Computed values

We ran AFQMC on hexagonal germania (structure from r2SCAN relaxation) and found that its cohesive energy is 4.99 eV/atom. In the lab, it shows a cohesive energy of 4.9094 eV per atom (hexagonal, 0 K).
We ran PBEsol on orthorhombic iridium monosilicide and found that its lattice parameter a is 5.532 angstrom, its b is 3.229 angstrom and its unit-cell edge length c is 6.266 angstrom. Experimentally, it has a = 5.558, b = 3.211, c = 6.273 Å (diffraction, on the paper's own axes).
We ran r2SCANh on cobalt gallate (Imma) and found that its calculated bandgap energy is 2.1 eV. In experiments on CoGa2O4 (spinel, Fd-3m), the optical gap is 3.55 eV (single crystal, pseudo-direct, optical absorption).
When wakefieldite-(Nd) (neodymium vanadate) is calculated with SCAN, the mean atomic volume is 14 Å³/atom. In experiments on it, the volume is 14.39 Å³/atom (diffraction).
We ran HSE06 on rhombohedral indium monoselenide and found that its calculated bandgap energy is 1.5 eV. Experimentally, it has a band gap of 1.25 eV (γ, single crystal, 298 K, PL peak energy, exfoliated multilayer flake about 20 nm thick, photoluminescence).
When rock-salt sodium chloride (Fm-3m) (structure relaxed with r2SCAN+rVV10) is calculated with r2SCAN, the optical dielectric constant is 2.43. Experimentally, it has an electronic permittivity of 2.25 (cubic).
We ran vdW-DF3-opt2 on phase II cesium nitrate and found that its calculated Eg^dir is 3.38 eV.
We ran revPBE on rhombohedral zinc germanate and found that its mean atomic volume is 14 Å³/atom. Measurements on it find a volume of 13.41 Å³/atom (diffraction).
We ran r2SCAN0 on CsCdInTe3 (C2/c) and found that its heat of formation is -0.9 eV/atom.
When slaked lime (P-3m1) is calculated with optB86b-vdW, the mean atomic volume is 11 Å³/atom. As measured, it has a volume of 10.96 Å³/atom (diffraction).
When RuIn3 (P42/mnm) is calculated with AM05, the mean atomic volume is 22 Å³/atom.
When K3Nb2AsSe11 (Cc) is calculated with HSEsol, the calculated bandgap energy is 1.9 eV.
When rhombohedral cesium germanium trichloride is calculated with revTPSS, the lattice parameter a is 7.781 angstrom and the unit-cell edge length c is 9.500 angstrom.
We ran PET-OMat, harmonic, on a structure that the potential relaxed and DFT didn't on indium antimonide-I and found that its transverse optical phonon frequency at the Γ point is 161 cm^-1. When it is measured, the zone-centre TO phonon is 179.8 cm⁻¹ (Raman).
When alpha-bismuth triborate is calculated with HSE06, the calculated Eg^dir is 5.81 eV.
We ran RPA on L21-Ni2TiAl (structure from r2SCAN relaxation) (remark: from hcp Ti) and found that its heat of formation is -0.6 eV/atom.